Computed values

Compound	Symmetry	Case	Method	Volume per atom [Å3/atom]	expt.
Ni3Bi2Se2	C2/m	-	r²SCAN	19.5	volume = 19.37 Å³/atom (diffraction)
monoclinic Cs₂(OH)₂·H₂O	C2	-	r²SCAN	16.0	-
tetragonal Al₂Os₂Y₂B	I4/mmm	-	r²SCAN	18.6	-
rhombohedral Sn₂SrAs₂	R3̄m	-	r²SCAN+rVV10	27.5	volume = 27.27 Å³/atom (diffraction)
tetragonal potassium iron(II) fluoride	I4/mcm	-	r²SCAN+U	14.0	KFeF3 (Pm-3m): volume = 13.98 Å³/atom (diffraction)
matlockite-type bismuth oxide bromide	-	-	r²SCANh	21.8	volume = 20.64 Å³/atom (diffraction)
cubic RhCrK₂F₆	Fm3̄m	-	r²SCAN+U	14.9	-
VLuO₃ perovskite	-	-	HSE06	10.9	-
Li3Cu4	P-3	no spin	r²SCAN	14.2	-
rhombohedral BC₃	R3̄m	-	rev-vdW-DF2	10.1	-
Mn2TiReO6	R3	-	r²SCAN+U	11.2	-
hexagonal PdMgSi	P6̄2m	-	r²SCAN	15.9	-